First-principles data

formula & space group & case & functional & calculated band gap [eV] & measured \\
\hline
O$_6$PbSrTi$_2$ & Amm2 & at the lattice parameters of BaSrTi$_2$O$_6$ & HSE06 hybrid DFT & 3.56 & Pb0.5Sr0.5TiO3 (alloy): optical gap 3.55 eV (film) \\
GaMg$_2$P$_4$V & I$\bar{4}$ & biaxial ε$_∥$ = +1%, (100) plane & GGA-PBEsol & 0.00 & - \\
InGaNSb & P2221 & - & HSEsol & 0.00 & - \\
ordered In$_{0.5}$Ga$_{0.5}$Se & R3m & - & HSEsol & 1.01 & - \\
cubic SrHfO3 & Pm-3m & - & HSE06 hybrid DFT & 5.30 & band gap 6.1 eV (cubic perovskite) \\
SSe$_2$V$_2$ & P$\bar{3}$m1 & at 3 GPa & DFT-LDA & 0.00 & - \\
GeRh & Pnma & +0.8% [100] uniaxial strain & GGA-PBEsol & 0.00 & unstrained GeRh (Pnma): band gap 0 eV (a metal, no gap) \\
GeSnC2 & P3m1 & - & rev-vdW-DF2 & 0.00 & - \\